DFT results

[GGA-PBEsol] Al5Ni4Pt (110) surface in P4/mmm, tetragonal, 4.1 Å film: surface energy σ = 1.8 J/m²
[GGA-PBEsol] Si3N4, thin film exposing the (0001) face, about 7 Å thick, with As for the outermost N: avg. NN distance r_NN = 1.791 angstrom, thickness d from the bottommost to the topmost atom = 8.249 angstrom, distance from a substituent to the closest unsubstituted atom of the slab = 2.823 angstrom
[PET-OMat-S (machine-learned potential)] Ti4ZrN5 in C2/m, monoclinic, tin at the titanium position (SnTi) (site 2 of 2), 1 in 12: energy of substitution = 6.3 eV
[GGA-PBE] VTaC (11-20) surface in P3m1, trigonal, 6.0 Å film: work function Φ = 3.6 eV
[GGA-PBEsol] PtIr4 (110) surface in I4/m, tetragonal, 4.3 Å film: electronic DOS in a window of about ±0.2 eV centered on the Fermi energy = 1.725 states/eV per atom
[HSE] GeBi2SeTe3 in R3m, rhombohedral, atomically thin sheet, 1 layer (remark: doubtful: the step to a band edge, which was taken from another method's bands, may not hold here): theoretical direct band gap = 0.779 eV
[r2SCAN+rVV10] Rh3Hf3Si2Ge in P3, trigonal, arsenic at the silicon position (AsSi) (next to 3 Hf and 6 Rh), 1 in 6: electronic DOS in a window of about ±0.4 eV centered on the Fermi energy = 0.527 states/eV per atom
[GGA-PBEsol] SnS2, neutral sulfur on the tin site (SSn) in a sheet, 36-atom cell: ionization potential (IP) = 6.7 eV
[GGA-PBE] MoW2Si6 in Fmmm, orthorhombic: lattice parameter along the a axis = 4.562 angstrom, cell length b = 7.868 angstrom, unit-cell parameter c = 13.68 angstrom, density = 8.548 g/cm³, avg. NN distance r_NN = 2.607 angstrom, separation of the closest pair of atoms = 2.598 angstrom
[DFT-LDA] AlIn3N4 in Pm, monoclinic, carbon at the nitrogen position (CN) (next to 1 Al and 3 In), 1 in 16: total magnetization of the cell = 0.991 μ_B, largest on-site spin moment = 0.438 μ_B
[GGA-PBE] TaMoN2 in P-6m2, Ti substituting for Ta, 1 in 9: electronic DOS in a window of about ±0.4 eV centered on the Fermi energy = 0.402 states/eV per atom
[GGA-PBE] AlGaInN3 in P3m1, trigonal, neutral aluminum on the gallium site (AlGa) (site 2 of 2), 36-atom cell: theoretical max. energy gap near E_F = 0.603 eV, theoretical HOMO-LUMO energy gap ΔE_HL = 0.603 eV
[GGA-PBE] corundum-type In2O3 (10-11) surface, 9.2 Å film: E_vac − E_CBM = 5.7 eV [lab value: In2O3 (Ia-3): electron affinity 4.45 eV]
[PET-MAD-S 1.6 (machine-learned potential)] IrRuGe2 (010) surface in Pmn21, orthorhombic, 5.9 Å film: surface energy σ = 2.3 J/m²
[GGA-PBEsol] HfTaZr2Ti4Si8 in Cm: cell volume per atom = 16 Å³/atom
[PBE+D3(BJ)] vulcanite (CuTe) in Pmmn, orthorhombic, atomically thin sheet, 1 layer: electronic DOS in a window of about ±0.2 eV centered on the Fermi energy = 0.312 states/eV per atom
[DFT-LDA] theta-Al2O3 (100) surface in C2/m, monoclinic, 11.6 Å film (remark: doubtful: it includes the strain energy of another functional's geometry): surface energy σ = 1.2 J/m² [lab value: Al2O3 (phase not stated): mean surface energy 0.9 J/m²]
[GGA-PBEsol] B2NP (11-20) surface in R3m, rhombohedral, 8.7 Å film: E_vac − E_CBM = 4.7 eV
[GGA-PBEsol] CuAu2Pt3 in C2/m, monoclinic: electronic DOS in a window of about ±0.2 eV centered on the Fermi energy = 0.533 states/eV per atom
[PBE+D3] wurtzite CdS in P63mc (remark: doubtful: it includes the strain energy of another functional's geometry): ΔE_f = -0.7 eV/atom [lab value: formation enthalpy -144 kJ/mol (298 K)]
[r²SCAN] Cr3Si-type Nb3Sb: lattice parameter along the a axis = 5.278 angstrom [lab value: a = 5.264 Å (β-W)]
[MACE-MPA-0 (machine-learned potential)] rock-salt NaCl in Fm-3m: cell volume per atom = 23 Å³/atom [lab value: volume 22.42 Å³/atom (295 K, diffraction)]
[GGA-PBEsol] VZr2N3 (10-10) surface in P-3m1, trigonal, 10.9 Å film (remark: doubtful): surface energy σ = 2.5 J/m²
[DFT-LDA] InBiSe3 in R3m, rhombohedral, atomically thin sheet, 3 layers (remark: doubtful): E_vac − E_CBM = 4.8 eV
[GGA-PBE] SnPbSeTe in P4/nmm, (100) surface, 6.6 Å film: ionization potential (IP) = 4.3 eV
[HSE06+D3(BJ)] K2ClBr in R-3m, rhombohedral: theoretical max. energy gap near E_F = 5.807 eV, theoretical HOMO-LUMO energy gap ΔE_HL = 5.807 eV
[PBE+D3(BJ)] Ti2Pt3Se10 in P-3m1, Al substituting for Pt (site 1 of 2), 11.1% Al: lattice parameter along the a axis = 3.658 angstrom, unit-cell parameter c = 26.66 angstrom, avg. dopant–NN distance (6 neighbors) = 2.525 angstrom, relative change in volume per atom = 0.185 %
[GGA-PBE] NbScY2O7 in Cm, monoclinic: separation of the closest pair of atoms = 1.827 angstrom
[PBE+D3(BJ)] La3YO4I4 in I4mm: CBM effective mass = 0.88 m₀
[DFT-LDA] Sb2Te3 in Pnma, orthorhombic, atomically thin sheet, 1 layer: ionization potential (IP) = 5.1 eV
[DFT-LDA] Cu4BrCl3 in P-43m: orientationally averaged effective hole mass (harmonic average) = 0.742 m₀, G_H = 9.65 GPa, Young's modulus E in the Hill approximation = 27.65 GPa, frequency of the highest optical mode at Γ in the computed cell = 270.9 cm-1, alloy formation enthalpy from the F-43m parent compounds CuCl and CuBr = 1.916 meV/atom, Poisson's ratio ν_H in the Hill approximation = 0.433
[PBEsol+D3] SnZnNa2O4 (010) surface in C2/m, monoclinic, 4.7 Å film (remark: doubtful: it includes the strain energy of another functional's geometry): surface energy σ = 1.8 J/m²